Calculated properties

1. FeCu [P4/mmm]: PET-OMat-S (machine-learned potential) mean atomic volume 12 Å³/atom
2. Cd$_{3}$SbAs [Cmme], at 3 GPa: PET-MAD-S 1.6 (machine-learned potential) (remark: doubtful: it relaxed to a cell whose proportions differ from the given one's by over 8%) mean atomic volume 26 Å³/atom
3. ordered Sc$_{0.5}$Al$_{0.5}$N [R$\bar{3}$m], +2% biaxial strain in the (11-20) plane: PBE mean atomic volume 10 Å³/atom
4. HfTiN2 [C2/m], +0.8% biaxial strain in the (001) plane: PBE mean atomic volume 11 Å³/atom
5. TaN (tantalum(III) nitride) [P6$_{3}$/mmc]: PBE mean atomic volume 11 Å³/atom; vs lab value: volume = 9.89 Å³/atom (diffraction)
6. Cu$_{2}$TaNbS$_{6}$ [Pmc2$_{1}$], -0.8% uniaxial strain along [010]: PBE mean atomic volume 20 Å³/atom
7. BaScSiH [P-6m2]: PET-OMat-S (machine-learned potential) mean atomic volume 23 Å³/atom
8. Fe4CoPdNi2 [Amm2]: PBEsol mean atomic volume 11 Å³/atom
9. ordered In$_{0.25}$Ga$_{0.75}$N [P$\bar{4}$m2]: SCAN mean atomic volume 12 Å³/atom
10. ErGdV$_{2}$Mn$_{2}$ [C2/m]: PBE+U mean atomic volume 18 Å³/atom
11. stannite-type CZGeSe, +1.5% biaxial strain in the (001) plane: PBE+D3(BJ) mean atomic volume 22 Å³/atom; vs lab value: unstrained Cu2ZnGeSe4 (I-42m): volume = 21.73 Å³/atom (diffraction)
12. Al$_{2}$MoO$_{6}$ [P$\bar{3}$1m]: PET-OMat-S (machine-learned potential) mean atomic volume 10 Å³/atom
13. Zr4CN3 [Pm-3m]: PBEsol mean atomic volume 12 Å³/atom
14. fluoroperovskite caesium calcium fluoride, +2% biaxial strain in the (001) plane: MACE-MPA-0+D3(BJ) (machine-learned potential) mean atomic volume 20 Å³/atom
15. TaRu3 [Pm-3m]: PET-OMat-S (machine-learned potential) mean atomic volume 15 Å³/atom
16. Sr$_{2}$HfCrO$_{6}$ [P4/mmm]: PBEsol mean atomic volume 12 Å³/atom
17. RbY$_{2}$CuS$_{4}$ [Cmcm]: PET-MAD-S 1.6 (machine-learned potential) mean atomic volume 23 Å³/atom
18. ordered Mg$_{0.25}$Zn$_{0.75}$O [Amm2], -3.6% uniaxial strain along [010]: PET-MAD-S 1.6+D3(BJ) (machine-learned potential) mean atomic volume 12 Å³/atom
19. Si$_{2}$CGe [P3m1], +0.8% biaxial strain in the (11-20) plane: PET-OMat-S (machine-learned potential) mean atomic volume 15 Å³/atom
20. ordered Sn$_{0.25}$Si$_{0.75}$ [P$\bar{3}$m1]: PBE mean atomic volume 24 Å³/atom
21. WMoSe2Te2 [P3m1], +2.25% biaxial strain in the (0001) plane: PET-MAD-S 1.6+D3(BJ) (machine-learned potential) mean atomic volume 24 Å³/atom
22. BiFeO$_{3}$ (bismuth iron oxide) [Pm$\bar{3}$m]: PBEsol mean atomic volume 11 Å³/atom; vs lab value: BiFeO3 (R3c): volume = 12.40 Å³/atom (10 K, diffraction)
23. bcc molybdenum: PBEsol mean atomic volume 15 Å³/atom; vs lab value: volume = 15.58 Å³/atom (diffraction)
24. CaCuOS [Pmmm]: SevenNet-0 (machine-learned potential) mean atomic volume 16 Å³/atom